Calculated properties

BeCd3Zn2Te6 (P1)
functional: PBEsol
theoretical maximum bandgap in the neighbourhood of the Fermi energy: 1.077 eV
theoretical occupied-unoccupied gap: 1.077 eV

Li4Cl3Br (Pm-3m)
functional: PBEsol+D3
theoretical maximum bandgap in the neighbourhood of the Fermi energy: 6.256 eV
theoretical occupied-unoccupied gap: 6.256 eV

monoclinic ZnWO4
functional: HSEsol
theoretical maximum bandgap in the neighbourhood of the Fermi energy: 4.417 eV
theoretical occupied-unoccupied gap: 4.417 eV

normal spinel MgAl2O4, point defect Ni(Mg), 1 out of 8
functional: HSE06
remark: doubtful
theoretical maximum bandgap in the neighbourhood of the Fermi energy: 4.544 eV

Hf3ZrS7Se (P3m1), I substituting for S (site 1 of 7), 1 in 28
functional: DD-RSH-CAM
theoretical maximum bandgap in the neighbourhood of the Fermi energy: 0.779 eV
theoretical occupied-unoccupied gap: 0.000 eV

InAl3P2As2 (Pm), neutral point defect V(Al) (site 2 of 3), 32-site supercell
functional: HSE06
theoretical maximum bandgap in the neighbourhood of the Fermi energy: 1.053 eV
theoretical occupied-unoccupied gap: 0.000 eV

LiSeAsS (Cm)
functional: HSE06
theoretical maximum bandgap in the neighbourhood of the Fermi energy: 0.655 eV
theoretical occupied-unoccupied gap: 0.655 eV

MgLa2SnO6 (R-3)
functional: rSCAN
theoretical maximum bandgap in the neighbourhood of the Fermi energy: 4.935 eV
theoretical occupied-unoccupied gap: 4.935 eV

Sn2PtS5Se, neutral Sn vacancy (next to 5 S and 1 Se) in a sheet, 27-atom cell
functional: PBEsol
theoretical maximum bandgap in the neighbourhood of the Fermi energy: 0.532 eV
theoretical occupied-unoccupied gap: 0.532 eV

HfSn2SiO8 (I-4m2), neutral point defect V(Hf), 48-site supercell
functional: HSE06
theoretical maximum bandgap in the neighbourhood of the Fermi energy: 2.237 eV
theoretical occupied-unoccupied gap: 0.000 eV
net spin magnetization integrated over the cell: 4 μB
largest local spin magnetic moment μ_spin: 0.461 μB

CaMg5P4 (P-3m1)
functional: HSE06
theoretical maximum bandgap in the neighbourhood of the Fermi energy: 1.964 eV
theoretical occupied-unoccupied gap: 1.964 eV

RbPbAs (P6_3mc), neutral point defect V(Rb), 24-site supercell
functional: vdW-DF3-opt1
theoretical maximum bandgap in the neighbourhood of the Fermi energy: 0.514 eV
theoretical occupied-unoccupied gap: 0.000 eV

Ca2VO3 (Immm), neutral point defect Vac(V), 36-site supercell
functional: DD-RSH-CAM
remark: doubtful
theoretical maximum bandgap in the neighbourhood of the Fermi energy: 1.770 eV

Sn3O4 (P21/c)
functional: rVV10
theoretical maximum bandgap in the neighbourhood of the Fermi energy: 2.043 eV
theoretical occupied-unoccupied gap: 2.043 eV
experiment: Sn3O4 (P21/c): band gap 2.61 eV (nanostructure, diffuse reflectance)

langasite-type Ba3Ga3Si2TaO14
functional: HISS
theoretical maximum bandgap in the neighbourhood of the Fermi energy: 6.696 eV
theoretical occupied-unoccupied gap: 6.696 eV

chalcopyrite MgGeAs2, point defect Ti(Mg), 1 out of 8
functional: r²SCAN
theoretical maximum bandgap in the neighbourhood of the Fermi energy: 0.543 eV
theoretical occupied-unoccupied gap: 0.543 eV